First-principles data

Ga2Te5 [Cmc21], +1.6% uniaxial strain along [100]; rev-vdW-DF2; calculated electronic band gap: 0.62 eV; vs experimental value: Ga2Te5 (I4/m): smallest direct gap = 1.36 eV (film, optical absorption corrected for scattering)
InMoO2 [R-3m]; r²SCAN; average DOS within approximately ±0.2 eV of the Fermi level: 0.440 states/eV per atom; Fermi-surface average of vF: 5.882 10⁵ m/s
brownmillerite-type In2Sr2O5, (100) biaxial strain, ε = +0.8%; HSE06; calculated Eg^dir: 2.313 eV
UGeO4 [I41/amd]; SevenNet-l3i5 (machine-learned potential); mean atomic volume: 13.9 A^3/atom; vs experimental value: UGeO4 (I41/a): volume = 12.09 Å³/atom (diffraction)
LaPdSi2 [Cmcm], +0.75% biaxial strain in the (001) plane; CHGNet 0.3.0 (machine-learned potential); strain energy per atom: 0.652 meV per atom; mean in-plane stress σ∥ (positive = tensile): 0.701 GPa
SrPb3Ti4O12 [Amm2]; LDA; calculated Eg^dir: 1.706 eV
In2Zn12ZrHf [I4/mmm]; MACE-MPA-0 (machine-learned potential); lowest ω_opt(Γ) (< 0 if imaginary): 10.90 cm-1
Cl [Cmce], under 6 GPa pressure; evGW0@r2SCAN; calculated electronic band gap: 5.32 eV
FeRuO3 [R3c]; GGA-PBEsol; formation energy: -1.07 eV/atom
TiRuCo2Si5 [P3m1]; r2SCAN-L (remark: doubtful: it includes the strain energy of another functional's geometry); formation energy: -0.36 eV/atom
HfPo [Fm-3m]; WC; calculated electronic band gap: 0.00 eV
Al3GaP2Sb2 [Amm2], uniaxial strain ∥ [001]: -2%; r2SCAN+D3(BJ); directionally averaged hole effective mass (harmonic mean): 0.243 mₑ; strain energy per atom: 2.293 meV per atom; applied uniaxial stress (σ > 0 for tension): -1.481 GPa